Ge$_2$SSe [#31], under biaxial strain of -1.6% in the (010) plane by rev-vdW-DF2 -> hole effective mass m$_h$* harmonically averaged over directions 0.247 m₀, elastic strain energy 3.854 meV per atom, average in-plane stress (σ$_{xx}$ + σ$_{yy}$)/2 (tensile > 0) -1.739 GPa
tungsten disulfide (WS$_2$) [#194], -0.75% [1-100] uniaxial strain by GLLB-SC (remark: doubtful) -> CBM effective mass 0.51 m₀
rock-salt lanthanum monosulfide by SCAN -> ΔH$_f$ -2.5 eV atom⁻¹; vs measured: formation enthalpy -472.4 kJ/mol (cubic, 298 K)
Nowotny–Juza lithium zinc phosphide by GGA-PBE -> volume 16 Å^3/atom; vs measured: volume 16.08 Å³/atom (diffraction)
chromium(III) selenide (Cr$_2$Se$_3$) [#148] by PET-OMat-S (machine-learned potential) -> ΔH$_f$ -0.5 eV atom⁻¹; vs measured: Cr2Se3 (γ): formation enthalpy -246.7 kJ/mol (298 K)
CsLaSi4 [Pmmm] by DFT-LDA (remark: doubtful: it includes the strain energy of another functional's geometry) -> ΔH$_f$ -0.3 eV atom⁻¹
ZrNb3Al2C2 [P3m1], at 3 GPa by SCAN -> computed band gap 0.0 eV
hexagonal close-packed tantalum by PET-OMat-S (machine-learned potential) -> volume 19 Å^3/atom; vs measured: Ta (P-421m): volume 18.44 Å³/atom (295 K, diffraction)
Sr4Er2Co6O13 [Fmmm] by PBE+U -> lattice constant a 7.661 Å, b 8.045 Å, lattice constant c 22.29 Å
BaRu2P2 [I4/mmm] by GGA-PBE -> computed band gap 0.0 eV
Sn$_2$GeSiO$_8$ [#47] by DFT-LDA -> computed band gap 0.6 eV
Ga$_2$InP$_3$ [#119] by r²SCAN -> CBM effective mass 0.13 m₀
SnSiO$_4$ [#65] by rigid-ion Morse (force field) -> volume 10 Å^3/atom
MgZnNBr [R3m], at 1.5 GPa by GW (G0W0@PBE) -> computed band gap 2.4 eV
LiInO [#123] by r²SCAN -> ΔH$_f$ -1.2 eV atom⁻¹
ScLaPbO$_4$ [#107], +1.5% [001] uniaxial strain by GGA-PBEsol -> strain averaged over the two transverse directions -0.621 %
SnMo$_6$S$_8$ [#148], -1.6% [0001] uniaxial strain by GGA-PBEsol -> volume 18 Å^3/atom; vs measured: unstrained SnMo6S8 (R-3): volume 18.54 Å³/atom (diffraction)
AlAg [#6], under biaxial strain of +1.5% in the (001) plane by DFT-LDA -> density of states within about 0.2 eV of the Fermi energy 0.287 states/eV per atom
Ni$_2$CdSi [#194] by GGA-PBEsol -> volume 14 Å^3/atom
zinc-blende germanium carbide [#216], under biaxial strain of +3% in the (001) plane by GFN1-xTB (tight binding) -> computed band gap 2.5 eV
niobium phosphide (NbP) [#109] by GGA-PBE -> volume 16 Å^3/atom
Pb$_3$Cs$_4$GeBr$_{12}$ [#229] by LAK -> hole effective mass m$_h$* harmonically averaged over directions 0.184 m₀
GeSnS$_2$Se$_2$, two-dimensional (2D) nanosheet, uniaxial strain ε$_{xx}$ = -2.4%, x ∥ shortest lattice vector by GLLB-SC -> CBM effective mass 0.40 m₀
Al$_2$NiCo [#65], under biaxial strain of -0.5% in the (001) plane by PET-OMat-S (machine-learned potential) -> volume 12 Å^3/atom